Calculated properties

[MS-B86bl] monoclinic Ni5AgCo2 (P2, No. 3): density of states within about 0.2 eV of the Fermi level = 0.840 states/eV per atom, spin polarisation near the Fermi level = -65.38 %, largest spin moment on one atom = 1.927 μB
[MS2] Ba2Au6In (Fm-3m) (remark: doubtful): density of states within about 0.2 eV of the Fermi level = 0.265 states/eV per atom
[LDA] orthorhombic Co2NiSi2 (Pmma, No. 51): density of states within about 0.2 eV of the Fermi level = 0.611 states/eV per atom
[r2SCAN] Rb2Al2PbSn (P4mm), +2.25% shear strain between [110] and [001] (remark: doubtful): density of states within about 0.2 eV of the Fermi level = 0.161 states/eV per atom
[vdW-DF3-opt1] La4IrRh3Au2 (Cm): density of states within about 0.2 eV of the Fermi level = 0.697 states/eV per atom
[vdW-DF-cx] cubic InPd (Pm-3m, No. 221), +3% biaxial strain in the (111) plane, other dimensions held: density of states within about 0.2 eV of the Fermi level = 0.389 states/eV per atom, mean Fermi velocity = 9.186 10⁵ m/s, energy relative to the unstrained cell = 24.13 meV/atom, mean in-plane stress, positive in tension = 6.764 GPa
[PBEsol+SOC] VCuCd2 (P4/mmm), on the lattice of VCuGa2: density of states within about 0.2 eV of the Fermi level = 0.808 states/eV per atom, largest spin moment on one atom = 0.844 μB, largest orbital moment on one atom, in size = 0.015 μB
[optB88-vdW] CdO (Fm-3m), -4.5% uniaxial strain along [001], other dimensions held: density of states within about 0.2 eV of the Fermi level = 0.144 states/eV per atom, energy relative to the unstrained cell = 21.14 meV/atom, uniaxial stress, positive in tension = -11.98 GPa
[BEEF-vdW] CaMg6Pr (P-6m2): density of states within about 0.2 eV of the Fermi level = 1.360 states/eV per atom, spin polarisation near the Fermi level = 42.08 %, largest spin moment on one atom = 2.242 μB
[rev-vdW-DF2] trigonal Al4Cu2AgIr (P3m1, No. 156): density of states within about 0.2 eV of the Fermi level = 0.234 states/eV per atom
[MGGAC] tetragonal IrErSi3 (I4mm, No. 107), +0.8% uniaxial strain along [001]: density of states within about 0.2 eV of the Fermi level = 1.089 states/eV per atom, spin polarisation near the Fermi level = -79.87 %, largest spin moment on one atom = 2.628 μB
[HSE06] orthorhombic NiCaSi2 (Cmcm, No. 63): density of states within about 0.2 eV of the Fermi level = 0.301 states/eV per atom, shear modulus (Hill average) = 58.79 GPa, Young's modulus (Hill average) = 147.6 GPa, Poisson's ratio (Hill average) = 0.256, longitudinal speed of sound in a polycrystal = 6.806 km/s, transverse speed of sound in a polycrystal = 3.900 km/s
[PBEsol] monoclinic Ni6PdCo2 (C2/m, No. 12): density of states within about 0.2 eV of the Fermi level = 1.233 states/eV per atom, spin polarisation near the Fermi level = -73.51 %, largest spin moment on one atom = 1.810 μB
[AM05] orthorhombic Au2Ni (Cmmm, No. 65): density of states within about 0.2 eV of the Fermi level = 1.208 states/eV per atom
[LDA] Ni3In (Pm-3m), +4.5% shear strain between [001] and [110]: density of states within about 0.2 eV of the Fermi level = 1.392 states/eV per atom, mean Fermi velocity = 1.976 10⁵ m/s, largest spin moment on one atom = 0.000 μB, spin polarisation near the Fermi level = -27.96 %, energy relative to the unstrained cell = 8.588 meV/atom, shear stress = 4.976 GPa
[revTPSS] ZrSe3 (Cmcm), at 4.5 GPa: density of states within about 0.2 eV of the Fermi level = 0.110 states/eV per atom
[r2SCAN] tetragonal Cu2NF (I41/amd, No. 141): density of states within about 0.2 eV of the Fermi level = 0.800 states/eV per atom
[MS2] cubic NbFePb2O6 (Fm-3m, No. 225), on the lattice of Pb2AlNbO6: density of states within about 0.2 eV of the Fermi level = 0.390 states/eV per atom, spin polarisation near the Fermi level = -100 %, largest spin moment on one atom = 0.857 μB [measured: unstrained PbFe0.5Nb0.5O3 (alloy, rhombohedral perovskite, R3): ordered moment 0.8 μB (polycrystal, for Fe, 77 K, neutron diffraction)]
[r2SCAN+rVV10] ThS (Fm-3m): density of states within about 0.2 eV of the Fermi level = 0.615 states/eV per atom
[rSCAN] tetragonal IrBa2O4 (I4/mmm, No. 139), +1% biaxial strain in the (001) plane: density of states within about 0.2 eV of the Fermi level = 0.545 states/eV per atom
[HSE06] rhombohedral Pd3Co2Fe2 (R3m, No. 160), +1.6% biaxial strain in the (0001) plane: density of states within about 0.2 eV of the Fermi level = 0.389 states/eV per atom, spin polarisation near the Fermi level = -40.66 %, largest spin moment on one atom = 3.389 μB
[PBEsol+SOC] monoclinic Co6FeHf2 (C2/m, No. 12), +3% biaxial strain in the (010) plane: density of states within about 0.2 eV of the Fermi level = 1.383 states/eV per atom, largest spin moment on one atom = 1.992 μB, largest orbital moment on one atom, in size = 0.080 μB
[LDA+SOC] cubic uranium trisilicide (USi3) (Pm-3m, No. 221), +0.5% biaxial strain in the (001) plane: density of states within about 0.2 eV of the Fermi level = 0.883 states/eV per atom, mean Fermi velocity = 3.698 10⁵ m/s, energy relative to the unstrained cell = 0.717 meV/atom, mean in-plane stress, positive in tension = 1.431 GPa
[r2SCAN] B19 AuTi martensite, at 2.5 GPa: density of states within about 0.2 eV of the Fermi level = 0.679 states/eV per atom, mean Fermi velocity = 3.858 10⁵ m/s, spin polarisation near the Fermi level = 23.34 %, largest spin moment on one atom = 0.866 μB [measured: AuTi (orthorhombic Pmma) at ambient pressure: ordered moment 0.15 μB (for Ti, neutron diffraction)]